DFT results

With HSE06, we obtain for Sc2CoRh3Sn2 (space group Fmmm) a calculated band gap of 0.00 eV.

With r2SCAN+rVV10, we obtain for rhombohedral InZnRh4Sc2 (space group R-3m) a density of states N(E) averaged over approximately EF ± 0.2 eV of 0.317 states/eV per atom.

Calculations on orthorhombic Mo5Hf (space group Cmmm) (on the lattice of TiMo5) with r2SCAN yield an elastic Debye temperature θD of 425.5 K.

Calculations on trigonal PbCd5S3Se3 (space group P3m1) (on the lattice of Cd5HgS3Se3) with r2SCAN+D3(BJ) yield a mh* (harmonic average over directions) of 1.788 mₑ.

With SevenNet-0 (machine-learned potential), we obtain for monoclinic V2LuO6 (space group C2/m) (remark: doubtful: it relaxed to a cell whose proportions differ from the given one's by over 8%; without LO-TO splitting) an ω_max(Γ) of 912 cm-1.

With rVV10, we obtain for V2TiReS8 (space group Pmm2) (Pmm2 order with 57% unlike pairs) a density of states N(E) averaged over approximately EF ± 0.4 eV of 0.289 states/eV per atom, a DOS spin polarization near EF of 33.96 % and a maximum atom-resolved spin moment of 0.796 μB.

With HSEsol, we obtain for orthorhombic Cu2Ti (space group Cmcm) a density of states N(E) averaged over approximately EF ± 0.2 eV of 0.337 states/eV per atom, a DOS spin polarization near EF of -7.03 % and a maximum atom-resolved spin moment of 0.898 μB.

With LDA, we obtain for monoclinic ordered Sr3As1.5P0.5 (space group Cm) a calculated band gap of 0.80 eV.

Calculations on trigonal ZnSbAs (space group P3m1) with HSE06 yield a calculated band gap of 0.00 eV.

Calculations on Nb3MoC4 (space group I4/mmm) with LDA yield a cell volume per atom of 10.8 Å3/atom.

Calculations on monoclinic zirconium trisulphide (space group P21/m) (-0.75% uniaxial strain along [001]) with SCAN+rVV10 yield a calculated band gap of 1.44 eV. Experiment gives unstrained ZrS3 (monoclinic, P21/m) an optical gap of 2.17 eV (single crystal, optical transmission).

With GW (G₀W₀@r2SCAN), we obtain for orthorhombic elemental sulfur (space group Pnnm) a calculated Eg^dir of 3.872 eV.

Calculations on 4H-Ge (space group P63/mmc) (+3% uniaxial strain along [0001]) with HSE06 yield a calculated Eg^dir of 0.214 eV.

With PBEsol, we obtain for tetragonal Co4EuP3 (space group P4/mmm) (+1% biaxial strain in the (001) plane) an a-axis lattice constant of 3.679 Å, a lattice parameter c of 7.838 Å, a density of 7.522 g/cm3, an average nearest-neighbor distance of 2.284 Å, a shortest Co–neighbor distance in the first coordination shell of 2.173 Å and a distance from Co to its farthest first-shell neighbor of 2.239 Å.

Calculations on wurtzite gallium monophosphide (+3.38% shear strain between [1-100] and [11-20]) with SCAN yield a mh* (harmonic average over directions) of 0.276 mₑ, an E_strained − E_unstrained of 4.095 meV/atom and a shear stress σs of 1.927 GPa. Experiment gives unstrained GaP (F-43m) a hole mass of 0.6 m_e (single value).

With r2SCAN+D3(BJ), we obtain for orthorhombic BaP2O4H4 (space group Ccce) (+0.5% uniaxial strain along [001]) an electron band mass of 0.72 mₑ.

Calculations on rhombohedral ZnSrGe2O6 (space group R-3) with PBEsol yield a bulk modulus B of 112 GPa.

Calculations on orthorhombic Ni7PtCoPd3 (space group Pmm2) (on the lattice of Fe3CoPtNi7) with PBEsol+DMFT yield a maximum PM-phase persistent d-shell moment of 1.499 μB, a maximum short-time (τ = 0) d-shell moment of 1.842 μB and a quasiparticle mass renormalisation of 2.623.

With rigid-ion Morse (force field), we obtain for tetragonal Cu2SrO2 (space group I41/amd) (remark: doubtful: it relaxed to a cell whose proportions differ from the given one's by over 8%) a cell volume per atom of 13.7 Å3/atom.

With HSE06+D3(BJ), we obtain for triclinic PF4 (space group P1) a calculated Eg^dir of 7.681 eV.

With MACE-MPA-0 (machine-learned potential), we obtain for tetragonal Cu2CoSc3 (space group P4/mmm) a frequency of the lowest Γ-point optical mode (negative values denote imaginary frequencies) of 82.11 cm-1.

With r2SCAN+rVV10, we obtain for monoclinic C5RuSe5 (space group C2/c) (at 4 GPa) a mh* (harmonic average over directions) of 0.934 mₑ.

Calculations on rock-salt scandium(III) nitride (space group Fm-3m) with r2SCAN yield an E_f of -2.22 eV per atom. Measurements on it find a formation enthalpy of -75 kcal/mol, or -1.63 eV/atom (298 K).

Calculations on hexagonal GaAu2Mg (space group P63/mmc) with r2SCAN yield a cell volume per atom of 18.1 Å3/atom. When GaAu2Mg (P63/mmc) is measured, the volume is 17.91 Å³/atom (297 K, diffraction).